Simulation summary

Compound  Symmetry  Case  Functional  Remark  Result  observed
Y5NiS4  I4/m  -  PBEsol  -  bulk elastic modulus 94 GPa  -
CrTa2NbN4  R3m  -  PBEsol  doubtful: this method may have relaxed the cell to another structure than the given one  near-Fermi-level density of states (DOS, window half-width ≈ 0.2 eV) 0.380 states/eV per atom; spin polarisation of the electronic states near the Fermi level -38.30 %; largest atomic spin magnetic moment 0.321 μ_B  -
tetragonal Al₈Pd  I4/mmm, No. 139  -  SG4  doubtful  near-Fermi-level density of states (DOS, window half-width ≈ 0.2 eV) 0.411 states/eV per atom  -
tetragonal Fe₄USi₄  I4/m, No. 87  +2.4% biaxial strain in the (001) plane  HISS  not the ground state  computed bandgap energy 0.00 eV  -
triclinic CsIBr₆  P1̄, No. 2  -  PBEsol  -  ΔEf -0.74 eV per atom  -
HfZrMo4O16  C2  +1% biaxial strain in the (001) plane, other dimensions held  PBEsol  -  median optical transition energy 6.342 eV; strain energy 1.630 meV/atom; average in-plane stress (σxx + σyy)/2 (tensile > 0) 2.466 GPa  -
tetragonal AlZnAgPd  P4₂/mmc, No. 131  -  MACE-MPA-0 (machine-learned potential)  -  relative energy E_rel (reference: F4̄3m ordering) 1.581 meV/atom  -
tetragonal ZnHg₂Se₂Te  I4̄m2, No. 119  -  HSE06  -  computed direct band gap 0.350 eV  -
3R-TaS2  R3m  -  HSE06+D3(BJ)  -  computed bandgap energy 0.00 eV  -
Hf2Ta7C6  P1  -  HSE06  doubtful: it includes the strain energy of another functional's geometry  ΔEf -0.83 eV per atom  -
SnS2  R-3m  at 4 GPa  HSE06+D3(BJ)  -  computed bandgap energy 1.93 eV  SnS2 (P-3m1) at ambient pressure: band gap = 2.28 eV (single crystal, XPS and inverse photoemission)
orthorhombic Bi₃Sn₂Au₆Sb  Amm2, No. 38  -0.8% uniaxial strain along [001]  PBEsol  -  mean atomic volume 23.6 Å³/atom  -